InCl (Cmcm)
functional: r2SCAN
compression modulus: 15 GPa

tetragonal lithium palladium scandium telluride (LiPd2ScTe2) (I-42d, No. 122)
functional: r2SCAN+rVV10
compression modulus: 83 GPa

monoclinic Mn-Pd-Sn compound Mn3Pd6Sn (C2/m, No. 12)
functional: r2SCAN
compression modulus: 149 GPa

calcite-type indium(III) borate
functional: r2SCAN
compression modulus: 174 GPa
lab value: bulk modulus = 158 GPa (synchrotron powder XRD in a diamond anvil cell at room temperature)

Hf2ZrSe6 (P-3m1)
functional: r2SCAN+D4
compression modulus: 29 GPa

trigonal manganese aluminum telluride (Mn3Al2Te6) (P-31c, No. 163)
functional: r2SCAN
compression modulus: 37 GPa

cubic zirconium nickel silicide (Zr3Ni6Si2) (Im-3m, No. 229)
functional: r2SCAN
compression modulus: 176 GPa

tetragonal zinc tin selenide (Zn2SnSe4) (I-4, No. 82)
functional: r2SCAN+rVV10
compression modulus: 43 GPa